Computed values

Within r2SCAN, Rb2NiO2 (I4/mmm) is found to have a V/N of 22.6 A^3/atom. When it is measured, the volume is 22.82 Å³/atom (diffraction).
Cr1 Ir1 La1 O6 (P312) was studied in r²SCAN+U, where its V/N equals 13.1 A^3/atom.
Within r2SCAN, Sr2AcOsO6 (P21/c) is found to have a V/N of 15.3 A^3/atom.
potassium fluoborate (KBF$_4$) (R3m) was studied in r2SCAN, where its V/N equals 14.0 A^3/atom. In the lab, KBF4 (Pnma) shows a volume of 13.97 Å³/atom (diffraction).
Pd4Sn (I4/m) was studied in PBE, where its V/N equals 16.2 A^3/atom.
Co1 O4 Sr2 (P2$_1$) was studied in r2SCAN, where its V/N equals 15.6 A^3/atom.
Within r2SCAN, Sc3Ni2ZnAl3 (P-62m) is found to have a V/N of 16.3 A^3/atom.
Within r²SCAN+rVV10, Br1 Cl1 Cs6 Te2 (P$\bar{3}$m1) is found to have a V/N of 44.6 A^3/atom.
Within r2SCAN, Co1 Fe1 Pt1 (Imm2) is found to have a V/N of 13.0 A^3/atom.
iron(III) vanadate (FeVO$_4$) (F$\bar{4}$3m) was studied in r2SCAN, where its V/N equals 22.9 A^3/atom. Experimentally, FeVO4 (Cmcm) has a volume of 11.86 Å³/atom (diffraction).
Within r2SCAN, K2ScH4 (I4/mmm) is found to have a V/N of 16.7 A^3/atom.
Cl1 Eu6 I2 N3 (P$\bar{3}$m1) was studied in r2SCAN, where its V/N equals 23.5 A^3/atom.